Computed values

Ta$_{2}$NbCN$_{2}$ in Cm
functional: DFT-PBE
V/N: 12 Å3/atom

B4 magnesium oxide
functional: DFT-PBE
V/N: 12 Å3/atom
expt.: MgO (Fm-3m): volume 9.35 Å³/atom (300 K, diffraction)

PbSi$_{7}$C$_{8}$ in P3m1
functional: DFT-PBE
V/N: 11 Å3/atom

Sm$_{2}$YCdZn$_{4}$ in R$\bar{3}$m, -1% uniaxial deformation along [0001]
functional: PET-OMat-S (machine-learned potential)
V/N: 22 Å3/atom

ordered ScGa$_{0.5}$Al$_{0.5}$S$_{3}$ in R3
functional: PET-OMAD-S+D3(BJ) (machine-learned potential)
V/N: 19 Å3/atom

Mg2PdAg in P4/mmm, +3.6% biaxial strain in the (110) plane
functional: PET-OMat-S (machine-learned potential)
V/N: 18 Å3/atom

ordered Ge$_{0.2}$Si$_{0.8}$C in R3m, (0001)-plane biaxial strain: +1.5%
functional: GFN1-xTB (tight binding)
V/N: 12 Å3/atom

vanadium monotelluride in Cmcm
functional: DFT-PBEsol
V/N: 21 Å3/atom
expt.: VTe (P63/mmc): volume 20.61 Å³/atom (diffraction)

cobalt(II) selenide in P6$_{3}$/mmc, 3 GPa
functional: WC
V/N: 14 Å3/atom
expt.: CoSe (P63/mmc) at ambient pressure: volume 15.12 Å³/atom (diffraction)

CoAg$_{2}$Cu$_{5}$ in P3m1
functional: EAM (force field)
V/N: 13 Å3/atom

AuSn$_{8}$Sb in C222, (100)-plane biaxial strain: +3%
functional: PET-OMAD-S (machine-learned potential)
V/N: 27 Å3/atom

příbramite (copper antimony diselenide), (010)-plane biaxial strain: -1.2%
functional: PET-MAD-S 1.6 (machine-learned potential)
V/N: 24 Å3/atom

Cu$_{3}$SbSe$_{4}$ in R3m, 1.5 GPa
functional: PET-MAD-S 1.6 (machine-learned potential)
V/N: 22 Å3/atom
expt.: Cu3SbSe4 (I-42m) at ambient pressure: volume 22.59 Å³/atom (diffraction)

CuGaSiO4 in C2/m
functional: DFT-PBEsol
V/N: 10 Å3/atom

MoSnSi in P3212, -2% biaxial strain in the (0001) plane
functional: MACE-MPA-0 (machine-learned potential)
V/N: 16 Å3/atom

BiGaO$_{3}$ in P6$_{3}$/mmc
functional: SevenNet-l3i5 (machine-learned potential)
V/N: 14 Å3/atom